Computed values

At the r²SCAN level, La2ScAlO6(100) surface (P21/c) shows a γ_surf of 1.41 J/m2.
According to r2SCAN, against HSE06's band edges, a rubidium-on-strontium substitution (RbSr) in SrCa3P2I2 (R-3m) has an acceptor level above the VBM of 0.79 eV, a photon energy at the acceptor emission maximum of 1.23 eV and a classical capture barrier height in the configuration coordinate diagram of 1.03 eV.
At the r2SCAN+rVV10 level, the (001) surface of TlY2Cl7 (P21/c) shows a γ_surf of 0.14 J/m2.
According to r2SCAN+U, Mg2V2O7 (magnesium pyrovanadate) (C2/m) has a mean atomic volume of 12.0 Å^3/atom. Experiment gives Mg2V2O7 (P-1) a volume of 12.13 Å³/atom (diffraction).
At the r²SCAN level, a neutral Sn vacancy in LuPdSn (F-43m) shows a vacancy-induced change in total magnetic moment of 0.00 Bohr magnetons.
At the r²SCAN level, Sr4AgO6 (C2/c) (element: O) shows a surface V_O formation energy of 0.79 eV.
At the HSE06, as a correction to r2SCAN level, a (001)-oriented surface of CsSeH (cesium hydrogen selenide) (Pnna) shows an ionisation energy (IE) of the most stable crystal face calculated with HSE06 of 4.79 eV and a HSE06 electron affinity of 0.91 eV.
At the r²SCAN level, RhNbO4 (I41md) shows a calculated minimum vertical gap between the valence and conduction bands of 1.24 eV.
According to r²SCAN, wurtzite-stannite Cu2ZnGeS4 (Pmn21) has a mean atomic volume of 18.5 Å^3/atom.
According to r²SCAN, CoNi3As8(0001) surface (R-3) (spin-restricted) has a work function Φ of 4.87 eV.
At the GGA-PBEsol level, Co3Ir2Zn2Ga4 (P-3m1) shows a net spin moment of 0.00 Bohr magnetons per atom.
At the r2SCAN+rVV10 level, CrB6O12 (R-3) shows a net spin moment of 0.00 Bohr magnetons per atom.